Computed values

Task: estimate the PBEsol result for Cd1 Se3 Te1 Zn3 (space group P3m1) (uniaxial strain ε = +1.5% along [11-20]).
Answer: V/N 25.2 Å^3/atom

Q: What does r2SCAN give for C5 Ta1 Ti4 (space group I4/m)?
A: The V/N is 10.3 Å^3/atom.

Task: estimate the r2SCAN result for Ag1 F6 K1 Pt1 (space group P312).
Answer: V/N 17.6 Å^3/atom

Q: What does r2SCAN give for Ti3Co2Ir3 (space group P-62m) (-2.4% uniaxial strain along [0001])?
A: The V/N is 13.5 Å^3/atom.

Task: estimate the r2SCAN result for In3SbS2 (space group Fmmm).
Answer: V/N 24.6 Å^3/atom

Task: estimate the r²SCAN+rVV10 result for I1 K2 O6 Y1 (space group Fm-3m).
Answer: V/N 13.7 Å^3/atom

Q: What does HISS give for S1 Te1 Zn2 (space group P3m1)?
A: The V/N is 23.9 Å^3/atom.

Q: What does HSE06 give for Al1 In2 N3 (space group P3m1) (pressurized to 5 GPa)?
A: The V/N is 13.3 Å^3/atom.

When CaAl2Si2O8 (P-1) is measured, the volume is 12.85 Å³/atom (diffraction).
Q: What does r²SCAN+rVV10 give for CAS2 (space group P-3)?
A: The V/N is 12.7 Å^3/atom.

When unstrained BaTe (Fm-3m) is measured, the volume is 42.62 Å³/atom (diffraction).
Q: What does WC give for B1 barium monotelluride (+1.5% (001) biaxial strain)?
A: The V/N is 43.2 Å^3/atom.

Q: What does r²SCAN+rVV10 give for Zr3S4Te2 (space group P3m1)?
A: The V/N is 25.5 Å^3/atom.

Task: estimate the MS0 result for CsCl-type cobalt monosilicide (space group Pm-3m) (uniaxial strain ε = +1% along [001]).
Answer: V/N 10.6 Å^3/atom

Task: estimate the PBEsol result for Pt1 Ru1 Sc1 Zr1 (space group F-43m) (+1% (001) biaxial strain).
Answer: V/N 17.0 Å^3/atom

Task: estimate the PET-OMat-S (machine-learned potential) result for Ge3 La4 Sn1 (space group Cm) (-2% (010) biaxial strain).
Answer: V/N 27.9 Å^3/atom

Task: estimate the r2SCAN result for BaLaGa2O6 (space group Fm-3m).
Answer: V/N 12.2 Å^3/atom

Q: What does HSE06+D3(BJ) give for Au2 Br1 I1 S2 (space group P1)?
A: The V/N is 25.3 Å^3/atom.

Task: estimate the HSE06 result for Se1 Te2 Ti3 (space group R32).
Answer: V/N 19.4 Å^3/atom

Q: What does rVV10 give for Mo2 Nb1 Se2 Te4 (space group P3m1) (-1.5% (0001) biaxial strain)?
A: The V/N is 25.3 Å^3/atom.

Task: estimate the N12 result for C2 Hf1 W1 Zr1 (space group R3m).
Answer: V/N 13.2 Å^3/atom

Q: What does PET-OMat-S (machine-learned potential) give for C4 Mo1 Ti2 Zr1 (space group Pmmm)?
A: The V/N is 10.9 Å^3/atom.

Q: What does r2SCAN give for Cs1 Rb1 S2 (space group Imm2)?
A: The V/N is 40.6 Å^3/atom.

Q: What does PBEsol give for Ba1 P2 Pd2 Sr1 (space group P-3m1)?
A: The V/N is 22.5 Å^3/atom.

Q: What does PBEsol give for Ag4SiGeSeS5 (space group Cm)?
A: The V/N is 21.7 Å^3/atom.

Task: estimate the LDA result for Al1 Ca3 (space group Pm-3m).
Answer: V/N 30.2 Å^3/atom

Q: What does PBEsol give for Zr3Ga (space group P63/mmc)?
A: The V/N is 19.9 Å^3/atom.

Task: estimate the PBEsol result for Cs1 K1 Na2 Te2 (space group P4mm).
Answer: V/N 36.9 Å^3/atom

Q: What does r2SCAN give for K1 N1 Se1 Sr2 (space group P4/mmm)?
A: The V/N is 27.1 Å^3/atom.

Q: What does PET-OMat-S (machine-learned potential) give for LuScB4 (space group Pmmm)?
A: The V/N is 10.7 Å^3/atom.

Task: estimate the HSE06 result for Al1 Au2 Mg1 (space group Fm-3m).
Answer: V/N 16.8 Å^3/atom

Q: What does GFN1-xTB (tight binding) give for Al1 As3 Ga3 P1 (space group Pmm2) (-1.5% (001) biaxial strain)?
A: The V/N is 22.7 Å^3/atom.

Q: What does PBEsol give for TeSe3 (space group R-3c)?
A: The V/N is 23.5 Å^3/atom.

Q: What does TPSS give for In1 Ru1 Zr2 (space group P4/mmm) (pressurized to 8 GPa)?
A: The V/N is 18.7 Å^3/atom.